Computed values

Ga2Se2Te (No. 109), biaxially strained by -0.75% in the (001) plane by SOGGA -> volume 27.2 Å³/atom; vs experiment: unstrained Ga2Se2Te (I41md): volume = 28.26 Å³/atom (diffraction)
ordered GeSb2Se0.5Te3.5 (No. 6), shear strain of +3.38% between the [010] and [001] directions by evGW@r2SCAN (remark: doubtful) -> theoretical smallest direct gap 0.420 eV
TaMn2Ga (No. 225) by PBEsol -> energy of formation -0.24 eV/atom
Zr3Ga2 (P4/mbm) by LDA -> energy of formation -0.60 eV/atom
Y3PdNiCuAl3 (No. 174) by r²SCAN -> energy of formation -0.69 eV/atom
Ru3Co2Al5 (No. 166) by LDA -> density of states within about 0.2 eV of the Fermi level 0.655 states/eV per atom
PtNiGe2 (No. 6), (100)-plane biaxial strain: +2.4%, cell clamped out of plane by r²SCAN -> theoretical band gap 0.00 eV
HfAl2F8 (No. 12) by PBEsol (remark: doubtful) -> mean distance to the nearest neighbour 1.930 Å
Au (Fm-3m), +1.5% biaxial strain in the (111) plane, other dimensions held by AM05 -> density of states within about 0.2 eV of the Fermi level 0.296 states/eV per atom, mean Fermi velocity 13.13 10⁵ m/s
Si7C (No. 6), biaxially strained by +2% in the (100) plane by MACE-MPA-0 (machine-learned potential) -> energy relative to the unstrained cell 6.992 meV/atom, mean in-plane stress, positive in tension 3.104 GPa
NbRu (P4/nmm) by MS-B86bl -> volume 15.9 Å³/atom; vs experiment: NbRu (P4/mmm): volume = 15.88 Å³/atom (diffraction)
ScCrFe2C (P4/mmm) by PBEsol -> lowest optical phonon at the zone centre (negative if imaginary) 157.2 cm⁻¹
V2CAs2 (R-3m), -0.75% biaxial strain in the (0001) plane by r2SCAN+D3(BJ) -> energy relative to the unstrained cell 1.583 meV/atom, mean in-plane stress, positive in tension -2.293 GPa
Sr2Au2Bi (No. 71) by vdW-DF2 (remark: doubtful: it includes the strain energy of another functional's geometry) -> energy relative to the Cmmm structure 39.62 meV/atom
TiSn3S4Te4 (No. 5), biaxially strained by -0.75% in the (100) plane by r²SCAN -> longest distance from S to its first shell of neighbours 2.651 Å, strain normal to the (100) plane 0.851 %
2H-gallium(III) antimonide, at the lattice parameters of AlSb by HSE06 -> theoretical band gap 0.37 eV; vs experiment: GaSb (P63mc): band gap = 0.84 eV (nanostructure, monochromated valence EELS onset)